Simulation summary

[PBE] Cs2AuTaSe4 (Fddd): formation enthalpy = -0.95 eV/atom
[PBE] HgAs2O6 (P-31m): modulus of rigidity = 35 GPa, modulus of elasticity in tension = 96 GPa
[r2SCAN] Hf2Fe3Ge (#194): ρ = 11.32 g/cc, energy relative to competing phases = 11 meV per atom, atomization energy per atom = 5.50 eV/atom, N(E_F) = 0.36 per eV per atom
[r2SCAN+U] CaLaFe2O6 (#148): ρ = 5.60 g/cc, energy relative to competing phases = 4 meV per atom
[a learned potential, which relaxed it where DFT didn't] SnCl2 (#14): MLIP-optimized volume = 25.63 Å^3/atom, ΔE_f (MLIP-only relaxation) = -1.166 eV/atom, energy above hull after MLIP-only relaxation = -216 meV per atom
[optB86b-vdW] LaSiBr (#164): formation enthalpy = -1.35 eV/atom
[r2SCAN] Sr2Ag2InH4 (#71): maximum magnetic moment on an individual atom = 0.05 Bohr magnetons, μ_0M_s = 0.03 T, magnitude of the spin polarization at the Fermi level = 17 %
[r2SCAN+U] MnThI6 (#148): formation enthalpy = -1.18 eV/atom
[r2SCAN] ordered AgTe0.5S1.5 (#9): mean atomic volume = 23.7 Å^3/atom; vs experimental value: volume = 22.90 Å³/atom (diffraction)
[the learned potential PET-MAD, at its own relaxed structure and not DFT's] AgLu2AuTe4 (#4): MLIP-relaxed volume = 29.58 Å^3/atom, E_f (MLIP energies, MLIP-relaxed geometries) = -0.967 eV/atom, MLIP energy above competing phases (MLIP-relaxed structures) = 47 meV per atom
[PBE] HfNI (#166): net magnetization = 0.00 μB per atom
[r2SCAN+rVV10] SrGa2Te4 (#82): calculated E_g (direct) = 1.97 eV; vs experimental value: SrGa2Te4 (I4/mcm): band gap = 0.93 eV (powder, 295 K, diffuse reflectance)
[r2SCAN+U] K2MnO4 (#63): formation enthalpy = -1.66 eV/atom; vs experimental value: K2MnO4 (orthorhombic, Pnma): formation enthalpy = -1180 kJ/mol
[HSE06] Li2RhF7 (P42/m): calculated E_g (direct) = 2.08 eV
[r2SCAN+U] MnTiO4 (#109): formation enthalpy = -2.55 eV/atom
[PBE, unrelaxed] calcite-type FeBO3: PBE average altermagnetic splitting = 0.069 eV, max. AM spin splitting (DFT-PBE) = 0.33 eV, maximum site-resolved magnetic moment calculated with PBE = 3.70 Bohr magnetons